{"formula": "CsCl-type IrGa", "sg": "Pm-3m", "case": "(110) surface, 4.3 Å film", "xc": "HSEsol", "vacuum work function [eV]": 5.23}
{"formula": "L12 Ni3Fe", "case": "(111) surface, 6.1-Å-thick slab", "xc": "BLYP", "vacuum work function [eV]": 4.53}
{"formula": "ordered Zr0.5Ti0.5Se2", "sg": "P2/m, #10", "case": "atomically thin sheet, 1L nanosheet", "xc": "vdW-DF-cx", "vacuum work function [eV]": 5.45}
{"formula": "NiSbS", "sg": "P213", "case": "(001) surface, 8.8 Å film", "xc": "r2SCAN meta-GGA", "vacuum work function [eV]": 4.65}
{"formula": "CoAgIr", "sg": "Imm2, #44", "case": "(100) surface, 5.4-Å-thick slab", "xc": "DFT (PBE)", "vacuum work function [eV]": 4.01}
{"formula": "zinc-blende FeN", "sg": "F-43m", "case": "(110) surface, 9.0 Å film", "xc": "r2SCAN meta-GGA", "vacuum work function [eV]": 5.06}
{"formula": "ordered Ta0.5Nb0.5P", "sg": "P-6m2, #187", "case": "(11-20) surface, 6.6-Å-thick slab", "xc": "DFT (PBE)", "vacuum work function [eV]": 3.83}
{"formula": "WAl2", "sg": "Cmmm", "case": "(100) surface, 3.7 Å film", "xc": "DFT-LDA", "vacuum work function [eV]": 4.62}
{"formula": "Ti2Mo2CN", "sg": "I-4m2, #119", "case": "(100) surface, 6.3-Å-thick slab", "xc": "DFT (PBEsol)", "vacuum work function [eV]": 4.06}
{"formula": "Co2CuAl", "sg": "C2/c, #15", "case": "(001) surface, 4.1-Å-thick slab", "xc": "DFT (PBEsol)", "vacuum work function [eV]": 4.81}
{"formula": "InGaSSe", "case": "Ge substituting for Ga in a sheet, 1/9 substitution", "xc": "PBEsol+D3", "vacuum work function [eV]": 4.80}
{"formula": "IrAl3", "sg": "P6_3/mmc, #194", "case": "(11-20) surface, 4.3-Å-thick slab", "xc": "DFT-LDA", "vacuum work function [eV]": 4.51}
{"formula": "HgSnN2", "sg": "P3m1, #156", "case": "(11-20) surface, 3.5-Å-thick slab", "xc": "DFT-LDA", "remark": "doubtful", "vacuum work function [eV]": 5.31}
{"formula": "CuAu-type NiPt", "case": "(110) surface, 9.5-Å-thick slab", "xc": "r2SCAN meta-GGA", "vacuum work function [eV]": 5.25}
{"formula": "Nb2Mo3", "sg": "C2/m", "case": "(100) surface, 19.4 Å film", "xc": "DFT (PBEsol)", "vacuum work function [eV]": 4.11}
{"formula": "Ti5NbN6", "sg": "C2/m, #12", "case": "(100) surface, 13.5-Å-thick slab", "xc": "r2SCAN meta-GGA", "vacuum work function [eV]": 3.18}
{"formula": "PdNi", "sg": "R-3m, #166", "case": "(10-10) surface, 4.6-Å-thick slab", "xc": "DFT-LDA", "vacuum work function [eV]": 5.12}
{"formula": "Pb2CGe", "sg": "R3m, #160", "case": "(11-20) surface, 6.1-Å-thick slab", "xc": "DFT (PBE)", "remark": "doubtful: the cells may differ in a second way, such as a distortion that only some of them made, so their differences needn't come from the stated change", "vacuum work function [eV]": 3.27}
{"formula": "WGeSi", "sg": "C2/m, #12", "case": "(001) surface, 12.2-Å-thick slab", "xc": "DFT (PBE)", "vacuum work function [eV]": 4.81}
{"formula": "ordered Zr0.5Ti0.5Si2", "sg": "F222, #22", "case": "(110) surface, 6.4-Å-thick slab", "xc": "DFT (PBE)", "vacuum work function [eV]": 3.97}
{"formula": "naquite (iron monosilicide)", "case": "(001) surface, 8.8-Å-thick slab", "xc": "DFT (PBEsol)", "vacuum work function [eV]": 4.55}
{"formula": "Ag2InSn", "sg": "P21/m", "case": "(010) surface, 4.9 Å film", "xc": "DFT (PBEsol)", "vacuum work function [eV]": 4.31}
{"formula": "Si3C2Sn", "sg": "P3m1", "case": "(11-20) surface, 7.0 Å film", "xc": "rev-vdW-DF2", "vacuum work function [eV]": 4.46}
{"formula": "FeB-type titanium monosilicide", "sg": "Pnma, #62", "case": "(001) surface, 9.9-Å-thick slab", "xc": "DFT (PBE)", "vacuum work function [eV]": 4.09}
{"formula": "L12 MnPt3", "case": "(111) surface, 8.9-Å-thick slab", "xc": "r2SCAN meta-GGA", "vacuum work function [eV]": 5.15}
{"formula": "HfNbC2", "sg": "P-6m2, #187", "case": "(11-20) surface, 8.0-Å-thick slab", "xc": "DFT (PBE)", "vacuum work function [eV]": 3.77}
{"formula": "ordered Zr0.5Ti0.5N", "sg": "R-3m, #166", "case": "(11-20) surface, 7.8-Å-thick slab", "xc": "DFT (PBE)", "vacuum work function [eV]": 2.89}
{"formula": "SnCuO2", "sg": "P4mm, #99", "case": "atomically thin sheet, 3L", "xc": "PBE+D3(BJ)", "remark": "doubtful", "vacuum work function [eV]": 5.07}
{"formula": "Zintl phase sodium thallide", "case": "(001) surface, 7.5-Å-thick slab", "xc": "AM05", "vacuum work function [eV]": 2.50}
{"formula": "rhombohedral trinickel disulphide", "case": "(0001) surface, 14.0-Å-thick slab", "xc": "r2SCAN+rVV10", "vacuum work function [eV]": 5.40}
{"formula": "hexagonal ferrous telluride", "case": "(10-10) surface, 3.6-Å-thick slab", "observed": "FeTe (P4/nmm): work function = 4.43 eV (film, 10 layers, (001) face, UPS)", "xc": "DFT-LDA", "vacuum work function [eV]": 4.69}
{"formula": "Y2BNBr2", "case": "P substituting for N in a sheet, 1/4 substitution", "xc": "DFT (PBE)", "remark": "doubtful", "vacuum work function [eV]": 4.49}